{"compound": "Cd2Ge2PAs3", "space_group": "C2", "method": "HSE06", "theoretical bandgap energy [eV]": 0.75}
{"compound": "AuTlI4", "space_group": "C2/m", "method": "HSE06", "theoretical bandgap energy [eV]": 1.34}
{"compound": "Cs₄CuAuAs₂", "space_group": "C2/m, no. 12", "method": "B3PW91", "theoretical bandgap energy [eV]": 2.00}
{"compound": "CsSrH₃", "space_group": "Pm3̄m, no. 221", "system": "+2% [001] uniaxial strain, lateral dimensions fixed", "method": "r²SCAN", "theoretical bandgap energy [eV]": 3.28}
{"compound": "Ta₂TiSiC₄", "space_group": "P3m1, no. 156", "system": "+1% biaxial strain parallel to (101̄0)", "method": "HSE06", "theoretical bandgap energy [eV]": 0.00}
{"compound": "PbZnSSe", "space_group": "P6₃mc, no. 186", "method": "PBEsol", "remark": "doubtful: two programs disagree under PBEsol", "theoretical bandgap energy [eV]": 0.73}
{"compound": "ordered PbSr₀.₅Ca₀.₅Se₂", "space_group": "P2/m, no. 10", "method": "HSE06", "theoretical bandgap energy [eV]": 2.05}
{"compound": "MnCo3Pd", "space_group": "Imm2", "system": "-2.4% biaxial strain in the (010) plane", "method": "r²SCAN", "theoretical bandgap energy [eV]": 0.00}
{"compound": "MnGe₂", "space_group": "I4/mmm, no. 139", "method": "PBEsol", "theoretical bandgap energy [eV]": 0.00}
{"compound": "LaCo₂P", "space_group": "Cmmm, no. 65", "method": "PBEsol", "theoretical bandgap energy [eV]": 0.00}
{"compound": "Na2ZnSiSe4", "space_group": "I-4", "system": "at 2 GPa", "method": "TASK", "theoretical bandgap energy [eV]": 3.97}
{"compound": "Ni₃In", "space_group": "P6₃/mmc, no. 194", "system": "-1.6% uniaxial strain parallel to [0001]", "method": "HSEsol", "theoretical bandgap energy [eV]": 0.00, "experiment": "unstrained Ni3In (P63/mmc): band gap 0 eV (a metal, no gap)"}
{"compound": "LT-TiPtGe", "system": "+2.4% biaxial strain parallel to (110)", "method": "B3PW91", "theoretical bandgap energy [eV]": 1.80}
{"compound": "Sr₂VO₃", "space_group": "C2/m, no. 12", "method": "rMS-RPBEl", "theoretical bandgap energy [eV]": 1.23}
{"compound": "TlFeSe₂", "space_group": "C2/m, no. 12", "system": "-3% uniaxial strain parallel to [010]", "method": "r²SCAN", "remark": "not the ground state; doubtful", "theoretical bandgap energy [eV]": 0.00, "experiment": "unstrained TlFeSe2 (C2/m): band gap 0.68 eV (electrical conductivity vs temperature)"}
{"compound": "Mg₅ZnSe₅Te", "space_group": "P3, no. 143", "method": "r²SCAN", "theoretical bandgap energy [eV]": 2.86}